With revPBE+D3(BJ), we obtain for pyrochlore In₂Ge₂O₇ (under an applied pressure of 1.5 GPa) a V/N of 10.8 Å³/atom. Experiment gives In2Ge2O7 (C2/m) at ambient pressure a volume of 12.54 Å³/atom (diffraction).
Calculations on Hf2ZrNbS8 (space group P-3m1) (-2% biaxial strain in the (0001) plane) with PBE+D3(BJ) yield a V/N of 20.0 Å³/atom.
With EAM (force field), we obtain for L12-ordered CuAu₃ a V/N of 15.7 Å³/atom. In experiments on it, the volume is 15.76 Å³/atom (diffraction).
With PET-OMAD-S+D3(BJ) (machine-learned potential), we obtain for SiTeO₄ (space group Cmmm) (under an applied pressure of 5 GPa) a V/N of 10.7 Å³/atom.